| crystal | symmetry | case | method | remark | result | observed |
|---|---|---|---|---|---|---|
| LiAu$_{3}$ | P4/mmm | using the Au$_{3}$Zn cell parameters | r2SCAN | - | density of states N(E) averaged over approximately E$_{F}$ ± 0.2 eV 0.276 states/eV per atom; direction-averaged Drude plasma frequency 7.711 eV; basal-plane Drude plasma energy ħω_p 7.516 eV; bare c-axis plasma frequency ω$_{p}$,c 8.086 eV; (ρλ)_avg over directions 9.942 10⁻¹⁶ Ω m²; product of resistivity and electron mean free path in the ab plane 10.12 10⁻¹⁶ Ω m² | - |
| Ca$_{3}$Sr$_{2}$BaAs$_{6}$ | R32 | - | PET-MAD-S 1.6+D3(BJ) (machine-learned potential) | - | aggregate shear-wave velocity V$_{S}$ 2.491 km/s; Debye characteristic temperature from elastic data 267.8 K | - |
| BeCd$_{4}$Te$_{5}$ | Imm2 | - | PBEsol | - | compression modulus 44 GPa | - |
| Ga$_{4}$AlSb$_{2}$As$_{3}$ | Cm | - | HSE06 | - | calculated bandgap 1.08 eV | - |
| YMn2Ga2C | P4/mmm | -3% uniaxial strain along [100] | HSE06 | - | calculated bandgap 0.00 eV | - |
| TaVZr$_{2}$ | R$\bar{3}$m | - | optB86b-vdW | not the ground state; doubtful: it includes the strain energy of another functional's geometry | E$_{f}$ 0.22 eV/atom | - |
| Ga$_{2}$Al$_{2}$In$_{3}$SbAs$_{6}$ | Cm | - | HSE06 | - | volume per atom 26.0 Å³/atom | - |
| AuY$_{2}$O$_{2}$ | I4/mmm | - | PBEsol | - | E$_{f}$ -2.66 eV/atom | - |
| ZnCa$_{2}$NAs | P2$_{1}$/m | - | r2SCAN | - | directionally averaged hole effective mass (harmonic mean) 0.246 m_e | - |
| AlPt$_{2}$W | P4/mmm | using the WRh$_{2}$Al cell parameters | PBEsol | - | ⟨d$_{NN}$⟩ 2.602 Å; average of the 12 shortest interatomic distances from the Pt site 2.701 Å | - |
| Zr$_{2}$Se | P6$_{3}$/mmc | - | r2SCAN | - | E$_{f}$ -1.03 eV/atom | - |
| HfPbO$_{3}$ | R3c | - | vdW-DF-C09 | - | calculated bandgap 2.75 eV | HfPbO3 (perovskite, Pbam): band gap 3.4 eV (optical measurement) |
| WZrS$_{4}$ | P2/m | - | HSE06+D3(BJ) | - | volume per atom 18.3 Å³/atom | - |
| NaCuMgSnSe4 | I-4 | - | PBEsol | - | compression modulus 44 GPa | - |
| ScMgNO | Pmma | - | r2SCAN+D3(BJ)-ATM | - | static k value 14.2 | - |
| GaAl$_{3}$P$_{2}$Sb$_{2}$ | Pm | - | r2SCAN | - | directionally averaged hole effective mass (harmonic mean) 0.284 m_e; formation energy referenced to the Pmc21 phases of Al$_{2}$PSb and Ga$_{2}$PSb 0.332 meV/atom | - |
| RbKSe | P4/nmm | - | r2SCAN | - | E$_{f}$ -1.26 eV/atom | - |
| SnGeSi6 | Cm | - | HSE06 | - | calculated bandgap 0.79 eV | - |
| GaIn$_{2}$NaI$_{4}$ | P2/m | - | TM | - | E$_{f}$ -0.70 eV/atom | - |
| Mg$_{2}$Cd$_{3}$Se$_{2}$Te$_{3}$ | R3m | - | MACE-MPA-0+D3(BJ) (machine-learned potential) | without LO-TO splitting | highest-frequency Γ mode without LO–TO splitting 292 cm⁻¹ | - |
| SnAg$_{3}$ | Pm$\bar{3}$m | - | rSCAN | - | density of states N(E) averaged over approximately E$_{F}$ ± 0.4 eV 0.317 states/eV per atom | - |
| Zn3Ga2 | P-3m1 | - | PBEsol | - | E$_{f}$ 0.13 eV/atom | - |
| Al4PAs2Sb | P-4m2 | - | HSE06 | - | calculated bandgap 1.67 eV | - |
| chalcopyrite CuBSe$_{2}$ | - | uniaxially strained by -3% along [110] | r2SCAN | - | lattice parameter a 5.207 Å; unit-cell parameter c 9.829 Å; density 5.793 g/cm3; ⟨d$_{NN}$⟩ 2.144 Å; shortest Cu nearest-neighbour distance 2.347 Å; distance from Cu to its farthest first-shell neighbor 2.370 Å | - |
| SnCu$_{2}$Sb | R3m | using the Au$_{2}$SnSb cell parameters | PBEsol | - | product of resistivity and electron mean free path in the ab plane 10.37 10⁻¹⁶ Ω m²; ρ$_{0}$ × λ (∥ c) 10.07 10⁻¹⁶ Ω m² | - |
| Sr2HfS4 | I4/mmm | on the lattice of Ba2HfS4 | PBE0 | - | calculated bandgap 2.31 eV | - |
| PbHf$_{10}$Si | C2/m | using the Ti$_{10}$PbSi cell parameters | PBEsol | doubtful: it relaxed to a cell whose proportions differ from the given one's by over 8% | density of states N(E) averaged over approximately E$_{F}$ ± 0.4 eV 0.856 states/eV per atom | - |
| Hg$_{2}$Tl$_{2}$RbCsS$_{4}$ | P2 | ε$_{biax}$ = +1% in the (001) plane | r2SCAN | - | distance from Hg to its farthest first-shell neighbor 2.343 Å | - |
| Ag$_{2}$SeO$_{4}$ | Fddd | - | HSE06 | - | calculated lowest direct bandgap 2.273 eV | - |
| Ir$_{4}$YSr | F$\bar{4}$3m | - | r2SCAN | doubtful | intrinsic resistivity at 300 K 188.4 μΩ-cm | - |
| Al5P3As2 | I-4m2 | - | LDA | doubtful | effective mass of electrons 0.36 m_e | - |
| Cu$_{4}$CaP$_{2}$ | R$\bar{3}$m | ε$_{biax}$ = +0.5% in the (0001) plane | HSE06 | - | density of states N(E) averaged over approximately E$_{F}$ ± 0.2 eV 0.099 states/eV per atom; energy difference ΔE with respect to the unstrained lattice 0.578 meV/atom; mean in-plane normal stress in the tension-positive convention 1.199 GPa | - |